Simulation summary

LDA (VWN) run on β-lithium aluminide, -2% biaxial strain in the (111) plane finished: DOS within ~0.2 eV of EF = 0.171 states/eV per atom, Fermi velocity averaged over the Fermi surface = 5.541 10⁵ m/s
DFT-r2SCAN run on Ta2CoCu [P4/mmm] finished: average volume per atom = 14 Å^3/atom
DFT-PBEsol run on cubic cesium lead bromide [Pm-3m, cubic] finished: harmonic average of the effective mass of holes over crystal directions = 0.131 m0; vs expt.: CsPbBr3 (Pnma): hole mass 0.24 m_e (single crystal, angle-resolved photoelectron spectroscopy)
PBE+D3(BJ) run on 2H-tin disulfide [P-3m1, trigonal], at 6 GPa finished: average volume per atom = 20 Å^3/atom